Task: estimate the r²SCAN result for a neutral B interstitial in B5P3As2 (space group R3m) (40-atom cell).
Answer: maximum host-atom displacement 0.775 Å

Q: What does PBEsol+D3 give for Bi4Sb4TeSe11 (space group Pm) (remark: doubtful: it includes the strain energy of another functional's geometry)?
A: The E_mix (ref. BiSbTe3 and BiSbSe3, both C2/m) is -2.340 meV/atom.

Task: estimate the WC result for the (1 0 0) surface plane of tetragonal cobalt hafnium silicide Co2HfSi2 (space group I4/mmm, #139) (thickness t = 7.5 Å) (remark: doubtful: it includes the strain energy of another functional's geometry).
Answer: E_surf 2.96 J/m2

Task: estimate the GGA-PBE result for an O_Cl center (site 2 of 4) in monoclinic BaCl2F2Mg (space group Cm, #8) (1 out of 8).
Answer: total spin moment m_s of the cell 1 μ_B and maximum atom-resolved spin moment 0.615 μ_B

Task: estimate the GGA-PBEsol result for a (110) slab of intermetallic Fe3Ga (slab thickness of about 8 Å).
Answer: cell length a 4.029 Å, cell parameter along the b axis 5.698 Å, nearest-neighbor distance averaged over all atoms 2.430 Å and geometric thickness (center to center of the outermost atoms) 6.634 Å

Task: estimate the r²SCAN result for tetragonal tungsten chromium rhenium oxide W2CrReO12 (space group I4/mmm, #139) (remark: doubtful: it includes the strain energy of another functional's geometry).
Answer: formation energy -1.86 eV per atom

Measurements on Bi2O2Se (I4/mmm) find a = 3.891, c = 12.213 Å (diffraction).
Task: estimate the GGA-PBE result for tetragonal Bi2O2Se (space group I4/mmm, #139).
Answer: cell length a 3.924 Å, c-axis length 12.39 Å, density 9.204 g/cm³, nearest-neighbor distance averaged over all atoms 2.536 Å and shortest interatomic distance 2.341 Å

Q: What does rev-vdW-DF2 give for the (1 1 0) surface plane of orthorhombic Ge2Si2TiW (space group F222, #22) (thickness t = 8.2 Å) (remark: doubtful: it includes the strain energy of another functional's geometry)?
A: The E_surf is 1.95 J/m2.

Q: What does PET-MAD-S 1.6 (machine-learned potential) give for the (110) surface of InAlN2 (space group I-42d) (10.0 Å film)?
A: The E_surf is 1.94 J/m2.

In experiments on GaAlO3 (alloy, R-3c), the band gap is 6.45 eV (film, XPS energy-loss onset).
Q: What does HSE06+D3(BJ)-ATM give for monoclinic gallium aluminum oxide GaAlO3 (space group Cm, #8)?
A: The calculated largest energy gap near the Fermi level is 5.041 eV and the calculated energy gap between occupied and unoccupied states is 5.041 eV.

Q: What does r²SCAN give for the (001) surface of PdSi (space group P213) (7.3 Å film) (remark: doubtful: it includes the strain energy of another functional's geometry)?
A: The E_surf is 0.61 J/m2.

Task: estimate the PBE+D3(BJ) result for a neutral Si_C center in monoclinic CO6Si2 (space group C2, #5) (36-site supercell, all Δμ = 0 relative to the elemental phases) (remark: doubtful: it includes the strain energy of another functional's geometry).
Answer: formation enthalpy -4.90 eV

Q: What does GGA-PBE give for the (0 1 0) surface plane of monoclinic Cd4MgSTe4 (space group Cm, #8) (thickness t = 6.9 Å)?
A: The E_surf is 0.25 J/m2.

Task: estimate the MACE-MPA-0 (machine-learned potential) result for the (10-10) surface plane of trigonal intermetallic Cu2Al3 (space group P-3m1, #164) (thickness t = 3.6 Å).
Answer: E_surf 1.35 J/m2

Task: estimate the GGA-PBEsol result for a neutral V_Pt center (site 1 of 3) in trigonal intermetallic IrPt3Al6 (space group P3m1, #156) (periodic cell with 30 atoms).
Answer: DOS near E_F (about ±0.4 eV) 0.268 states/eV per atom

Task: estimate the PET-OMat-S (machine-learned potential) result for rock-salt PSc.
Answer: ω_max(Γ) of the simulation cell 309.8 cm⁻¹

Task: estimate the PBE+D3(BJ) result for monoclinic CdS4SeTeZn5 (space group Cm, #8).
Answer: average electron effective mass 0.14 mₑ

Q: What does GGA-PBEsol give for orthorhombic hafnium tantalum niobium carbide HfTa2Nb2C5 (space group Imm2, #44) (remark: doubtful: the k-mesh, or the interpolation on it, may be too coarse)?
A: The DOS near E_F (about ±0.2 eV) is 0.281 states/eV per atom.

Q: What does GGA-PBEsol give for a neutral V_Hf center (site 2 of 4) in monoclinic CHf4N4Zr (space group Cm, #8) (periodic cell with 30 atoms)?
A: The average outward breathing displacement of the defect's nearest neighbours is 0.097 Å and the maximum host-atom displacement is 0.118 Å.

Q: What does RPBE give for trigonal CN2Nb2Ta (space group P3m1, #156) (remark: doubtful: it includes the strain energy of another functional's geometry)?
A: The formation energy is -0.90 eV per atom.

Q: What does GGA-PBEsol give for an In_Al center in rhombohedral aluminum gallium oxide AlGa3O6 (space group R3, #146) (1 out of 4)?
A: The cell length a is 4.993 Å, the c-axis length is 13.45 Å, the doped-site bond distance d_avg, averaged over the 6 nearest neighbours is 2.125 Å and the volume change per atom is 2.905 %.

Task: estimate the GGA-PBE result for the (0001) surface plane of D019 Mg3Sn (thickness t = 15.6 Å) (remark: doubtful).
Answer: DOS near E_F (about ±0.2 eV) 0.387 states/eV per atom

Task: estimate the r2SCAN+D3(BJ) result for orthorhombic Al3As3GaSb (space group Amm2, #38) (remark: doubtful: it includes the strain energy of another functional's geometry).
Answer: formation energy -0.44 eV per atom

Q: What does MACE-MPA-0+D3(BJ) (machine-learned potential) give for monoclinic bismuth gallium oxide BiGaO3 (space group C2/m, #12)?
A: The average volume per atom is 13.6 A^3/atom.

Task: estimate the PET-OMat-S+D3(BJ) (machine-learned potential) result for the (11-20) surface of ScInGaN3 (space group P3m1) (4.8 Å film).
Answer: E_surf 2.35 J/m2

Q: What does MS2 give for the (110) surface of W5Mo2 (space group C2/m) (12.9 Å film)?
A: The DOS near E_F (about ±0.2 eV) is 0.669 states/eV per atom.

Task: estimate the r²SCAN result for hexagonal lithium bismuth barium nitride LiBiBa6N2 (space group P-6m2, #187).
Answer: E_mix (ref. LiBa3N and BiBa3N, both P63/mmc) 51.98 meV/atom

In the lab, Ag (Fm-3m) shows a mean surface energy of 1.14 J/m².
Q: What does GGA-PBEsol give for the (1 1 1) surface plane of Ag (thickness t = 4.8 Å) (remark: doubtful: it includes the strain energy of another functional's geometry)?
A: The E_surf is 1.02 J/m2.

Experimentally, W (Im-3m) has a mean surface energy of 2.9 J/m² (crystal-vapour).
Task: estimate the r2SCAN+rVV10 result for the (1 1 1) surface plane of W (thickness t = 3.6 Å) (remark: doubtful: it includes the strain energy of another functional's geometry).
Answer: E_surf 4.04 J/m2

Q: What does GGA-PBE give for the (110) surface of VNiSi (space group F-43m) (5.7 Å film) (remark: doubtful)?
A: The DOS near E_F (about ±0.2 eV) is 0.549 states/eV per atom and the electron spin polarization in an energy window around E_F is -5.17 %.

Q: What does GGA-PBE give for a Re_W center in tetragonal tungsten boride W2B (space group I4/mcm, #140) (doped with 6.25% rhenium and biaxially strained by -2% in the (001) plane)?
A: The DOS near E_F (about ±0.4 eV) is 0.555 states/eV per atom.

Experiment gives Hg (P21/c) a volume of 45.13 Å³/atom (diffraction).
Task: estimate the GGA-PBE result for Hg (space group P6/mmm).
Answer: average volume per atom 30.2 A^3/atom